Simulation summary

| Crystal | Space group | lab value | Functional | Remark | Result |
|---|---|---|---|---|---|
| Hf2Zn2C | R-3m | - | DFT (r2SCAN) | - | hyperbolic bandwidth 0.02 eV; ⟨ε<sub>2</sub>^inter⟩ (800–2500 nm) 39 |
| Y<sub>8</sub>IrZn<sub>2</sub> intermetallic | C2/m, monoclinic | - | DFT (r2SCAN) | - | relative change in magnetic moment per unit volumetric strain, (dM/M)/(dV/V) 4.03; bulk modulus B 54.9 GPa |
| HfNbV intermetallic | Imma, orthorhombic | - | DFT (r2SCAN) | - | net magnetization 0.00 Bohr magnetons per atom |
| barium aluminum vanadium fluoride (Ba<sub>2</sub>AlV<sub>2</sub>F<sub>11</sub>) | P3<sub>2</sub>, trigonal | - | r²SCAN+U | - | stiffness matrix element C<sub>15</sub> 2.7 GPa |
| C<sub>6</sub>H<sub>11</sub>N<sub>15</sub>O<sub>6</sub> | P-1, triclinic | volume = 9.94 Å³/atom (104 K, diffraction) | r²SCAN+rVV10 | - | atomic volume 9.5 Å³/atom |
| EuAl intermetallic | Pmmn, orthorhombic | - | DFT (r2SCAN) | metallic, and in good metals electrons carry most of the heat | bulk-to-shear modulus ratio 1.54; longitudinal elastic wave velocity (v<sub>l</sub>) 3.62 km s⁻¹; transverse wave speed c<sub>T</sub> 2.13 km s⁻¹; mean sound speed 2.36 km s⁻¹; θ<sub>D</sub> 235 K; glass limit of κ<sub>lat</sub> 0.49 W/m·K |
| barium strontium vanadium fluoride (BaSr<sub>2</sub>VF<sub>8</sub>) | P2/m, monoclinic | - | r²SCAN+U shifted to the HSE06 gap | - | direct optical absorption onset E<sub>onset</sub> at 1 μm⁻¹ 5.87 eV; calculated E<sub>onset</sub> − E<sub>g</sub> 2.36 eV; direct optical absorption onset E<sub>onset</sub> at 10 μm⁻¹ 9.17 eV; optical absorption coefficient for vertical transitions at a wavelength of 589 nm 0.00 per μm; ideal PCE at 0.5 μm absorber thickness (direct transitions only) 0.0 % |
| SrAu2Ga2Sn | P-3m1 | - | DFT (r2SCAN) | - | electronic DOS at the Fermi energy 0.37 per eV per atom |